We ran r2SCAN on Cd<sub>2</sub>SeO [P-4m2] and found that its volume is 21.2 Å³ per atom.
We ran PBEsol+SOC on TiCo4Al3 [I4/mmm] and found that its net magnetic moment is 0.12 μB per atom.
When PdNiInSn [P4mm] (-1.2% uniaxial strain parallel to [001]) is calculated with SOGGA, the volume is 16.9 Å³ per atom.
When YCuSe<sub>2</sub> [C2/m] is calculated with HSE06, the calculated band gap is 2.09 eV.
We ran r2SCAN+D3(BJ) on Ca3Fe2O5Br2 [I4/mmm] and found that its net magnetic moment is 0.78 μB per atom.
We ran BLYP on ordered Hf<sub>0.25</sub>Zr<sub>0.75</sub>CoNiIn [P-43m] and found that its density of states within about 0.4 eV of the Fermi level is 0.815 states/eV per atom, its spin polarisation near the Fermi level is -11.08 % and its largest spin moment on one atom is 0.692 μB.
We ran HSE06 on SmSnO [P4/nmm] (at the lattice parameters of LuSnO) and found that its density of states within about 0.2 eV of the Fermi level is 0.173 states/eV per atom, its spin polarisation near the Fermi level is -3.74 % and its largest spin moment on one atom is 4.891 μB.
When PbGeSi [P-3m1] (biaxially strained by -1.2% in the (0001) plane) is calculated with HSE06, the volume is 26.6 Å³ per atom.
When Rh3Zn2Sb [P-3m1] is calculated with rSCAN (remark: doubtful: it includes the strain energy of another functional's geometry), the formation energy is -0.48 eV per atom.
When CdMoF<sub>6</sub> [R-3] (biaxially strained by +0.8% in the (0001) plane) is calculated with PBEsol, the net magnetic moment is 0.25 μB per atom.
When Sn<sub>4</sub>Se<sub>3</sub>SC<sub>4</sub>N<sub>4</sub>F<sub>4</sub> [Pm] is calculated with evGW0@r2SCAN, the calculated band gap is 4.24 eV.
We ran PBEsol on AgGaSnSe4 [Imma] and found that its volume is 23.9 Å³ per atom.
When Pd4CuAg [C2/m] (on the lattice of Pd4CuIn) is calculated with r2SCAN, the density of states within about 0.2 eV of the Fermi level is 1.324 states/eV per atom.
We ran PBEsol+DMFT on Fe6Co2PtNi [P4mm] and found that its largest lasting moment of a d shell in the paramagnet is 2.604 μB and its largest instantaneous moment of a d shell is 2.817 μB.
We ran LDA on Ni<sub>6</sub>Au<sub>2</sub>SnPb<sub>11</sub> [Pm] and found that its density of states within about 0.4 eV of the Fermi level is 0.511 states/eV per atom.
When TiNi<sub>3</sub>Au<sub>2</sub> [Cmmm] is calculated with HISS, the density of states within about 0.2 eV of the Fermi level is 0.319 states/eV per atom.
When VWMoPd [I4mm] is calculated with AM05, the calculated band gap is 0.00 eV.
We ran PBEsol on EuZn [Pnma] and found that its volume is 25.7 Å³ per atom. In the lab, EuZn (Pm-3m) shows a volume of 27.61 Å³/atom (diffraction).
We ran WC on Hf<sub>4</sub>SnC<sub>3</sub> [P6<sub>3</sub>/mmc] (remark: doubtful: it includes the strain energy of another functional's geometry) and found that its formation energy is -0.99 eV per atom.
We ran PBEsol on Ga<sub>4</sub>AlB<sub>3</sub>P<sub>8</sub> [Pmm2] (remark: doubtful: the gap is so narrow that the bands may be inverted) and found that its mean electron effective mass is 0.35 electron masses.
When VFe<sub>2</sub>Ni<sub>5</sub> [I4/mmm] is calculated with rev-vdW-DF2 (remark: doubtful: it includes the strain energy of another functional's geometry), the formation energy is -0.09 eV per atom.
We ran r2SCAN on Ga<sub>5</sub>Al<sub>2</sub>As<sub>5</sub>Sb<sub>2</sub> [R3m] (+3% uniaxial strain parallel to [0001]) and found that its volume is 25.0 Å³ per atom.
We ran PBEsol on Ru<sub>3</sub>Co<sub>2</sub>Rh<sub>3</sub> [Pmm2] (+4.5% shear, axes [010] and [001]) and found that its calculated band gap is 0.00 eV.
When TiAu<sub>4</sub>Zn<sub>3</sub> [Cmmm] is calculated with LDA (remark: doubtful: it includes the strain energy of another functional's geometry), the energy relative to the P4/mmm order is 2.190 meV/atom.